We ran HSE06@PBE on the (110) surface plane of ordered Ge0.5Si0.5C (I-42d) (H-terminated 7.9 Å slab) and found that its calculated band gap is 3.2 eV.
In experiments on LiTaO3 (R3c), the band gap is 4.8 eV (powder, UV-vis diffuse reflectance). We ran DFT-PBE on paraelectric LiTaO3 and found that its calculated band gap is 3.3 eV.
Experimentally, PbBi2Te4 (R-3m) has a band gap of 0.23 eV (an indirect gap, at 17 K, by angle-resolved photoemission, on a single crystal). We ran rVV10 on rucklidgeite (PbBi2Te4) (R-3m) and found that its calculated band gap is 0.4 eV.
We ran DFT (LDA) on LiAlS2 (C2) and found that its calculated band gap is 2.3 eV.
When Rb2SeBr6 (I4/mmm) is calculated with HSEsol, the calculated band gap is 2.6 eV.
We ran HSE06@PBE on the (010) surface plane of ordered Si0.75Ge0.25 (Imm2) (H-terminated 6.4 Å slab) and found that its calculated band gap is 1.5 eV.
We ran DFT-PBEsol on MoSiO4 (Cmmm) and found that its calculated band gap is 0.0 eV.
When ZrCl4 (P2/c) is calculated with GW (G0W0 from PBEsol), the calculated band gap is 5.9 eV.
We ran DFT-PBE on the (10-10) surface of YAgSi (P-62m) (12.0 Å film) and found that its calculated band gap is 0.0 eV.
Experiment gives InS (Pnnm) a band gap of 1.9 eV (single crystal, 300 K, optical measurements). We ran PBE+D3(BJ) on InS (R3m) and found that its calculated band gap is 0.7 eV.
We ran HSE06@PBE on ZrSiN2O (Cm) and found that its calculated band gap is 4.3 eV.
We ran DFT (LDA) on the (110) surface plane of AgCu (P4/nmm) (7.9 Å thick film) and found that its calculated band gap is 0.0 eV.